* B2NP in I-42d, at 1.5 GPa: AM05 V/N 8.5 Å³ per atom
* CaYGaSi in Amm2, No. 38: SCAN near-Fermi-level density of states (DOS, window half-width ≈ 0.2 eV) 0.583 states/eV per atom
* MgSO4 in Pmn2_1, No. 31: PET-OMAD-S (machine-learned potential) polycrystalline shear modulus in the Voigt-Reuss-Hill approximation 46.35 GPa, isotropic Young's modulus in the Voigt–Reuss–Hill (VRH) scheme 115.8 GPa, Poisson's ratio from the Hill-averaged bulk and shear moduli 0.249, longitudinal sound speed in the polycrystalline material 6.689 km/s, polycrystalline transverse sound velocity 3.868 km/s, Debye temperature (elastic) 579.2 K
* BaYF5 in P4/mmm, No. 123, biaxial ε_∥ = -1.5%, (001) plane: SevenNet-l3i5 (machine-learned potential) V/N 14.5 Å³ per atom
* ordered AlP0.4As0.6 in I-4m2, No. 119, under 3 GPa pressure: r2SCAN meta-GGA calculated VBM–CBM gap 1.71 eV
* Ga2Al3PN4 in R3m, No. 160: DFT (PBEsol) V/N 12.4 Å³ per atom
* cubic LaAlO3 in Pm-3m, No. 221: MACE-MPA-0 (machine-learned potential) V/N 11.1 Å³ per atom [experimental value: volume 11.11 Å³/atom (diffraction)]
* Sc2Te3 in R-3c, No. 167: AM05 harmonic average of the effective mass of holes over crystal directions 0.149 m₀
* AlInGa2P3As in Cm, No. 8: QSGW calculated VBM–CBM gap 2.19 eV
* NbPtZn in Cmcm, No. 63: MACE-MPA-0 (machine-learned potential) (remark: doubtful: it relaxed to a cell whose proportions differ from the given one's by over 8%) formation energy per atom -0.44 eV atom⁻¹
* Cs4Au2PBi in Amm2, No. 38: r2SCAN+D3(BJ)-ATM direction-averaged optical dielectric constant 6.516, long-wavelength index of refraction (isotropic average) 2.553
* MgBe2SeS2 in Cc, No. 9, ε_[001] = +2.4%, uniaxial: r2SCAN meta-GGA energy difference ΔE with respect to the unstrained lattice 3.268 meV/atom, uniaxial tensile stress (negative in compression) 2.446 GPa